| formula | space group | system | functional | remark | result | expt. |
|---|---|---|---|---|---|---|
| HfZrO4 | P-4m2 | - | rev-vdW-DF2 | - | volume 11.1 Å³/atom | - |
| Pb3Zr2Se7 | I4/mmm | on the lattice of Pb3Zr2S7 | GGA-PBEsol | - | average DOS within approximately ±0.4 eV of the Fermi level 0.270 states/eV per atom | - |
| Co2CrFe3O8 | No. 166 | -1.5% (0001) biaxial strain | GGA-PBE | - | magnetic moment 0.61 μB/atom | unstrained CoFe1.5Cr0.5O4 (alloy, Fd-3m): saturation moment per atom = 0.416 μB (5 K, SQUID hysteresis loop to 5 T) |
| Hf3CrC2N2 | P4mm | -1% biaxial strain in the (001) plane | PET-OMat-S (machine-learned potential) | - | elastic strain energy 4.002 meV atom⁻¹; average in-plane stress (tensile positive) -5.677 GPa | - |
| In6NSb5 | P-4m2 | - | GGA-PBE | - | formation energy from the elements 0.07 eV per atom | - |
| Sc3AlN4 | No. 12 | - | PET-OMat-S (machine-learned potential) | - | lowest zone-center optical phonon frequency (negative if imaginary) 180.1 cm^-1 | - |
| Pb3C2Ge | No. 156 | - | GGA-PBE | - | average DOS within approximately ±0.2 eV of the Fermi level 0.218 states/eV per atom | - |
| SiGeAs2O | No. 4 | - | r²SCAN | doubtful | hole effective mass (harmonic mean over directions) 0.620 m_0 | - |
| KAgWCl6 | F-43m | - | WC | - | average DOS within approximately ±0.2 eV of the Fermi level 0.798 states/eV per atom | - |
| CoNi3Si8 | R-3m | +1% biaxial strain in the (0001) plane, other dimensions held | GGA-PBE | - | average DOS within approximately ±0.4 eV of the Fermi level 0.242 states/eV per atom; elastic strain energy 2.729 meV atom⁻¹; average in-plane stress (tensile positive) 3.397 GPa | - |
| Li2AuGe | No. 216 | P = 3 GPa | GGA-PBEsol | - | average DOS within approximately ±0.2 eV of the Fermi level 0.245 states/eV per atom; average electron speed at the Fermi level 10.07 10⁵ m/s | - |
| MgZn2O3 | No. 36 | +1.5% (001) biaxial strain | rigid-ion Morse (force field) | - | volume 11.8 Å³/atom | - |
| TiSi4C5 | I-4m2 | - | GFN1-xTB (tight binding) | - | Debye temperature Θ_D from the average sound velocity 791.6 K | - |
| Sc2Fe5CoB2 | No. 127 | - | GGA-PBE | - | formation energy from the elements -0.29 eV per atom | - |
| CdI2-type tin diselenide | - | - | rev-vdW-DF2 | without LO-TO splitting | top zone-centre optical mode 229 cm^-1 | - |
| Li6MgCl8 Suzuki phase | - | - | PET-MAD-S 1.6 (machine-learned potential) | - | bulk modulus K 31 GPa | - |
| WSeTe | - | two-dimensional (2D) nanosheet, ε_biax = +0.5% in plane | r2SCAN+rVV10 | doubtful | CBM depth below vacuum 3.95 eV | - |
| Cd2Zn3SeTe4 | No. 44 | - | DFT-LDA | - | average electron effective mass 0.07 m_0 | - |
| CdHg2Se2Te | No. 44 | - | GGA-PBE | - | average DOS within approximately ±0.2 eV of the Fermi level 0.419 states/eV per atom | - |
| SiCl3 | No. 12 | shear strain of +6.75% between the [010] and [100] directions | MACE-MPA-0+D3(BJ) (machine-learned potential) | - | elastic strain energy 1.931 meV atom⁻¹; shear stress σ_s 0.279 GPa | - |
| K2NaGaAs2 | Ibam | -2% biaxial strain in the (001) plane | SCAN | doubtful | hole effective mass (harmonic mean over directions) 0.478 m_0 | - |
| Ba2ScGaO4F2 | No. 139 | -0.5% (110) biaxial strain | DFT-LDA | - | strain component in the direction normal to (110) 0.391 % | - |
| Ge2SSe | No. 38 | - | HSE06@PBE | - | calculated E_g 0.86 eV | Ge2SSe (alloy, Pnma): band gap = 1.28 eV (optical absorption) |
| AgAu2Sb2 | No. 139 | - | PET-MAD-S 1.6 (machine-learned potential) | - | volume 23.0 Å³/atom | - |